Simulation summary

Crystal, Space group, Case, Functional, Remark, Result, experiment
Ce₄Mn₄SiGe₃, No. 107, at 10 gigapascals, PBEsol, doubtful: two programs disagree under PBEsol, N(E) within ~0.4 eV of EF 1.776 states/eV per atom, -
nickel(II) orthosilicate, No. 227, -1.5% isotropic strain within the (111) plane, rigid-ion Morse (force field), without LO-TO splitting, highest phonon wavenumber at q = 0 (without LO–TO splitting) 915 1/cm, unstrained Ni2SiO4 (Fd-3m): highest zone-centre phonon = 848 cm⁻¹ (Raman)